Computed values

InGa₄YN₆ (P3m1, No. 156), (0001) biaxial strain, ε = -1.5%
functional: DFT-PBEsol
lattice strain perpendicular to the (0001) planes: 0.897 %

Bi4Sb2STe8 (C2/m)
functional: rVV10
formation energy per atom: -0.2 eV per atom

MoCo₂ (Fd3̄m, No. 227)
functional: DFT-PBEsol
formation energy per atom: 0.0 eV per atom

ordered In₀.₅Ga₀.₅AlSe₃ (R3, No. 146)
functional: DFT-PBE
volumetric mass density: 5.199 g/cc
average nearest-neighbour interatomic distance: 2.579 Å
unit cell dimension a: 6.637 Å
cell length c: 17.89 Å
average distance from the Se site to its 4 nearest neighbors: 2.655 Å

MnFe₄Pt₂Ni₃ (Pm, No. 6), uniaxial strain ∥ [010]: +1%, transverse dimensions constant
functional: MACE-MPA-0 (machine-learned potential)
E_strained − E_unstrained: 1.157 meV/atom
uniaxial normal stress (compression negative): 2.863 GPa

MoReS4, sheet, -0.8% biaxial strain in its plane
functional: PET-OMAD-S (machine-learned potential)
frequency of the lowest Γ-point optical mode (negative values denote imaginary frequencies): 105.3 1/cm

rock salt cadmium telluride, (001) biaxial strain, ε = +0.5%
functional: DFT-PBEsol
volumetric mass density: 7.386 g/cc
average nearest-neighbour interatomic distance: 2.983 Å
shortest Cd–neighbor distance in the first coordination shell: 2.983 Å
distance from Cd to its farthest first-shell neighbor: 3.007 Å
lattice strain perpendicular to the (001) planes: -0.328 %
measured: unstrained CdTe (F-43m): density = 5.86 g/cm³ (300 K)

hcp rhenium (P6₃/mmc, No. 194)
functional: DFT-r2SCAN
average DOS within approximately ±0.2 eV of the Fermi level: 0.742 states/eV per atom
GH: 182.4 GPa
modulus of elasticity (Hill average): 473.4 GPa
c11: 649.1 GPa
c12: 294.3 GPa
c13: 229.3 GPa
measured: shear modulus = 179 GPa (hcp, 298 K), Young's modulus = 469 GPa (hcp), C11 = 617.73 GPa (hcp, single crystal, 298 K, adiabatic), C12 = 273 GPa (single crystal), C13 = 207.8 GPa (hexagonal, single crystal, 298 K)

ZnO (P42/mnm)
functional: HSE06@PBE
theoretical Eg: 2.5 eV
measured: ZnO (wurtzite, P63mc): band gap = 3.4 eV (300 K)

ordered Ge₀.₃₇₅Si₀.₆₂₅ (Cm, No. 8), +2% [100] uniaxial strain
functional: DFT-PBE
mh* (harmonic average over directions): 0.166 m_e

wurtzite GaAs (P63mc)
functional: PBE+D3(BJ)
average volume per atom: 23 A^3/atom
measured: GaAs (F-43m): volume = 22.59 Å³/atom (diffraction)

Bi2Te3 (R-3m)
functional: PBE+D4
average volume per atom: 34 A^3/atom
measured: volume = 33.95 Å³/atom (diffraction)

TiTaCo₆ (P4/mmm, No. 123), +2% [100] uniaxial strain
functional: DFT-PBEsol
cell length c: 7.052 Å
volumetric mass density: 10.69 g/cc
average nearest-neighbour interatomic distance: 2.485 Å
shortest Co–neighbor distance in the first coordination shell: 2.474 Å
distance from Co to its farthest first-shell neighbor: 2.553 Å
mean transverse strain ε_trans: -0.668 %

Hf₅ZrN₆ (P6̄m2, No. 187), (0001) biaxial strain, ε = -2%
functional: rev-vdW-DF2
theoretical Eg: 0.0 eV

monoclinic ZrO2 (P21/c)
functional: DFT-PBE
shortest O–neighbor distance in the first coordination shell: 2.059 Å
distance from O to its farthest first-shell neighbor: 2.298 Å

ordered Co₂Hf₀.₅Zr₀.₅Si₂ (Cmmm, No. 65), -3% [010] uniaxial strain
functional: DFT-PBE
average DOS within approximately ±0.2 eV of the Fermi level: 0.616 states/eV per atom
E_strained − E_unstrained: 9.936 meV/atom
uniaxial normal stress (compression negative): -7.366 GPa

ordered ZnSe₀.₂₅Te₀.₇₅ (Pmm2, No. 25)
functional: DFT-PBEsol
remark: doubtful
mean high-frequency relative permittivity: 8.972
orientationally averaged refractive index in the long-wavelength limit: 2.995

Bi₅Sb₃ (R3m, No. 160), under 4.5 GPa pressure
functional: PBE+rVV10L
average volume per atom: 31 A^3/atom

Ti₁₀CrSb₅ (I422, No. 97)
functional: DFT-PBE
unit cell dimension a: 10.51 Å
cell length c: 5.266 Å

Fe₃Co₄Ni₂Si₃ (P3̄m1, No. 164)
functional: DFT-r2SCAN
magnetic moment: 1.3 μB per atom

Ti₆CN₅ (C2/m, No. 12)
functional: DFT-PBEsol
average DOS within approximately ±0.4 eV of the Fermi level: 0.365 states/eV per atom

Ca₃AsSb (Pm3̄m, No. 221), +2.4% [110] uniaxial strain
functional: rSCAN
average volume per atom: 33 A^3/atom

LiMn2O4 (Fd-3m)
functional: DFT-PBEsol
volumetric mass density: 4.598 g/cc
average nearest-neighbour interatomic distance: 1.917 Å
unit cell dimension a: 8.054 Å
average distance from the Mn site to its 6 nearest neighbors: 1.917 Å
measured: density = 4.2 g/cm³ (spinel, theoretical density), a = 8.231 Å (spinel)

Pt4S3Se3Te2 (Pm)
functional: PBE+D3(BJ)
average volume per atom: 20 A^3/atom